Simulation summary

When Co substituting for Fe in CaRuFeSi2 (I-4m2) (1 in 5) is calculated with r2SCAN meta-GGA, the lattice constant a is 3.972 Å, the lattice constant c is 10.27 Å, the mean distance from the doped site to its 4 nearest neighbours is 2.276 Å and the change in volume per atom is 0.846 %.
When a C-for-P substitution in KPbP (P6<sub>3</sub>mc) (12.5% C substitution) is calculated with r2SCAN meta-GGA, the lattice constant a is 4.135 Å, the lattice constant c is 12.36 Å, the mean distance from the doped site to its 3 nearest neighbours is 2.429 Å and the change in volume per atom is -2.850 %.
We ran r2SCAN meta-GGA on Rh<sub>2</sub>PdSi<sub>2</sub> (P4/mbm) and found that its lattice constant a is 6.925 Å, its lattice constant c is 2.784 Å, its density is 9.164 g/cm³, its mean distance to the nearest neighbour is 2.475 Å and its shortest distance between two atoms is 2.436 Å.
When ordered Cs<sub>1.5</sub>K<sub>0.5</sub>S (P-4m2) is calculated with HSE06 hybrid DFT, the lattice constant a is 5.665 Å and the lattice constant c is 8.007 Å.
We ran r2SCAN meta-GGA on Ga<sub>6</sub>Al<sub>2</sub>As<sub>7</sub>Sb (Pmm2) and found that its lattice constant a is 8.108 Å, its lattice constant b is 8.112 Å and its lattice constant c is 5.716 Å.
In the lab, Cu2Te2O5Cl2 (P-4) shows a = 7.621, c = 6.32 Å (diffraction). When Cu2Te2O5Cl2 (P-4) is calculated with r2SCAN meta-GGA (remark: not the ground state), the lattice constant a is 7.693 Å and the lattice constant c is 6.324 Å.
When Sr<sub>2</sub>AuAg<sub>3</sub>Al<sub>4</sub> (C222) is calculated with r2SCAN meta-GGA, the lattice constant a is 6.290 Å, the lattice constant b is 6.311 Å and the lattice constant c is 10.99 Å.
We ran r2SCAN meta-GGA on Pd<sub>5</sub>Sn<sub>7</sub> (I4mm) and found that its lattice constant a is 8.745 Å and its lattice constant c is 6.616 Å.
We ran r2SCAN meta-GGA on Hf substituting for Ti in TiNbCo6 (Fm-3m) (1 in 4) and found that its lattice constant a is 7.175 Å, its mean distance from the doped site to its 12 nearest neighbours is 2.587 Å and its change in volume per atom is 1.252 %.
As measured, CdSe (hexagonal 6mm, P63mc) has a density of 5684 kg/m³. We ran DFT (PBEsol) on CdSe (P4<sub>2</sub>/mnm) and found that its lattice constant a is 7.413 Å, its lattice constant c is 4.330 Å, its density is 5.342 g/cm³, its mean distance to the nearest neighbour is 2.613 Å and its mean distance from Se to its 4 nearest neighbours is 2.643 Å.
We ran r2SCAN meta-GGA on Ag2Tl2S3Te (P1) and found that its lattice constant a is 6.016 Å, its lattice constant b is 6.138 Å, its lattice constant c is 7.364 Å, its density is 6.338 g/cm³, its mean distance to the nearest neighbour is 2.580 Å and its mean distance from Te to its 4 nearest neighbours is 2.814 Å.
When Au<sub>4</sub>Si (I-42m) is calculated with r2SCAN meta-GGA, the lattice constant a is 5.707 Å, the lattice constant c is 5.534 Å, the density is 15.03 g/cm³, the mean distance to the nearest neighbour is 2.493 Å and the shortest distance between two atoms is 2.493 Å.
When Sb substituting for Al (site 1 of 2) in D022 TiAl3 (I4/mmm) (1 in 27) is calculated with r2SCAN meta-GGA, the lattice constant a is 3.833 Å, the lattice constant c is 8.627 Å, the mean distance from the doped site to its 12 nearest neighbours is 2.876 Å and the change in volume per atom is 1.252 %.
When Nb5TiC6 (C2/m) is calculated with r2SCAN meta-GGA, the lattice constant a is 5.463 Å, the lattice constant b is 9.456 Å and the lattice constant c is 5.458 Å.
When ZnWN<sub>2</sub> (P6<sub>3</sub>/mmc) is calculated with HSE06 hybrid DFT, the lattice constant a is 2.895 Å, the lattice constant c is 10.76 Å, the density is 11.79 g/cm³, the mean distance to the nearest neighbour is 2.127 Å and the shortest distance between two atoms is 2.109 Å.
When a Co-for-B substitution in BN (F-43m) (12.5% Co substitution) is calculated with r2SCAN meta-GGA, the lattice constant a is 3.723 Å, the mean distance from the doped site to its 4 nearest neighbours is 1.765 Å and the change in volume per atom is 9.680 %.